Simulation summary

PBE+D4 predicts that the (112̄0) surface of trigonal AlAs₃Ga₃Sb in P3m1 (6.2-Å-thick slab) has an EA of 4.37 eV.
revPBE gives normal spinel nickel aluminum oxide a magnetization M of 0.29 μB per atom.
When Al4C3 (R-3m) is measured, the band gap is 2.3 eV (single crystal, optical absorption). DFT-PBE gives rhombohedral Al4C3 in R-3m a computed largest spacing between adjacent energy levels near the Fermi level of 1.321 eV and a computed HOMO-LUMO gap of 1.321 eV.
PBE+D3(BJ) predicts that a sheet of monoclinic NbS₅SeW₂ in Cm (1L nanosheet) (remark: doubtful) has a work function of 5.57 eV.
HSE06@PBE predicts that the (100) surface of monoclinic Pb₆S₅Se in C2/m (12.6-Å-thick slab) has a computed energy gap of 1.44 eV.
PBE+D4 predicts that the (112̄0) surface of rhombohedral bismuth in R3̄m (13.8-Å-thick slab) has a density of states N(E) averaged over approximately EF ± 0.2 eV of 0.314 states/eV per atom.
DFT-PBEsol gives monoclinic CoGeNiSi in P2₁/m an average volume per atom of 12.3 A^3/atom.
r2SCAN+rVV10 predicts that a sheet of hexagonal boron nitride (BN) in P6̄m2 (4-layer) (remark: doubtful) has an E_vac − E_VBM of 6.09 eV.
rigid-ion Morse (force field) gives monoclinic O₄SiSn in P2₁ (remark: doubtful: it relaxed to a cell whose proportions differ from the given one's by over 8%) a K0 of 23 GPa.
DFT-PBEsol gives the (001) surface of MoNi4 in I4/m (7.0 Å film) a work function of 4.84 eV.
r2SCAN+D3(BJ) predicts that a sheet of Bi3SbTe6 in Cm (2 layers) has a CBM effective mass of 0.11 mₑ.
DFT-PBEsol gives monoclinic Ge₂NbSi₂Ti in C2 an average volume per atom of 14.9 A^3/atom.
r2SCAN+D3(BJ)-ATM predicts that P substituting for Se in a sheet of WSeTe (1 in 12) has a total magnetic moment per cell of 1 μ_B and a max. atomic spin moment ms of 0.201 μ_B.
DFT-PBE predicts that orthorhombic Si₂TaTi in Immm has an average volume per atom of 15.3 A^3/atom.
HSE06@PBE gives a sheet of rhombohedral CdSSeSn in R3m (1L nanosheet) a computed energy gap of 1.73 eV.
rev-vdW-DF2 gives a sheet of TiSnSe4 in C2/m (2 layers) a work function of 6.03 eV.
DFT-PBE predicts that the (010) surface of orthorhombic H₄MnNa in Cmmm (13.5-Å-thick slab) has a magnetization M of 0.48 μB per atom.
vdW-DF-C09 predicts that the (100) surface of monoclinic C₅NbTa₄ in C2/m (18.3-Å-thick slab) has a density of states N(E) averaged over approximately EF ± 0.2 eV of 0.296 states/eV per atom.
Experiment gives SnO (P4/nmm) an ionisation energy of 4.65 eV (film, p-type, measured in air, photoelectron spectroscopy in air). optB86b-vdW predicts that a sheet of alpha-stannous oxide (3-layer) has an E_vac − E_VBM of 4.47 eV.
PBE+D3 gives the (11-20) surface of CuPt-ordered Ga2PAs in R3m (8.0 Å film) (remark: doubtful: it includes the strain energy of another functional's geometry) a specific surface energy of 0.82 J/m².
DFT-PBEsol predicts that the (101̄0) surface of hexagonal germanium monotelluride (GeTe) in P6₃/mmc (18.4-Å-thick slab) (remark: doubtful) has a density of states N(E) averaged over approximately EF ± 0.2 eV of 0.176 states/eV per atom.
DFT-PBE predicts that the (010) surface of orthorhombic nickel germanide in Pnma (3.5-Å-thick slab) has a density of states N(E) averaged over approximately EF ± 0.4 eV of 0.652 states/eV per atom.
DFT-PBE predicts that a vanadium-on-tungsten substitution in hexagonal B₄MoW in P6̄m2 (with 25% vanadium) has a unit cell dimension a of 3.007 Å, a c-axis lattice parameter of 13.93 Å, a mean dopant–neighbour distance over the 10 closest atoms of 2.264 Å and a volume change per atom of -1.193 %.
Experiment gives CdI2 (hexagonal) a formation enthalpy of -203.3 kJ/mol (298 K). r2SCAN+D4 predicts that 6H-cadmium(II) iodide in P3m1 (remark: doubtful: it includes the strain energy of another functional's geometry) has a ΔHf of -0.94 eV atom⁻¹.
SevenNet-l3i5 (machine-learned potential) predicts that tetragonal GaInN₂ in P4̄m2 has a G_Hill of 65.80 GPa, a Young's modulus (Voigt–Reuss–Hill average) of 171.8 GPa, a formation energy referenced to the F4̄3m phases of InN and GaN of 43.79 meV per atom, a polycrystalline Poisson's ratio ν (Hill average) of 0.305, a longitudinal wave speed cL in a polycrystal of 6.067 km/s and an aggregate shear-wave velocity VS of 3.211 km/s.
DFT-PBE predicts that the (110) surface of rock-salt lanthanum arsenide in Fm3̄m (11.0-Å-thick slab) has a work function of 3.34 eV.
PET-OMat-S (machine-learned potential) gives the (112̄0) surface of hexagonal manganese antimonide (MnSb) in P6₃/mmc (4.0-Å-thick slab) a specific surface energy of 0.74 J/m².
PBE+D3 gives the (100) surface of Sr2Ca2Bi2O in Imm2 (7.2 Å film) (remark: doubtful: it includes the strain energy of another functional's geometry) a specific surface energy of 1.03 J/m².
DFT-PBE predicts that the (11-20) surface of wurtzite BeTe in P63mc (4.0 Å film) has a specific surface energy of 0.30 J/m².
PET-OMAD-S (machine-learned potential) predicts that triclinic GeN₈Si₂SnZn₄ in P1 has a G_Hill of 91.35 GPa, a Young's modulus (Voigt–Reuss–Hill average) of 233.8 GPa, a Γ-point frequency of the computational cell's topmost phonon branch of 835.4 1/cm and a formation energy referenced to the Pc phases of Zn₂GeSiN₄ and Zn₂SnSiN₄ of 0.765 meV per atom.
GFN1-xTB (tight binding) gives Si2CGe in P3m1 a density of states N(E) averaged over approximately EF ± 0.4 eV of 0.082 states/eV per atom.
DFT-r2SCAN predicts that rhombohedral AlGaIn₂S₆ in R3 has a K0 of 89 GPa.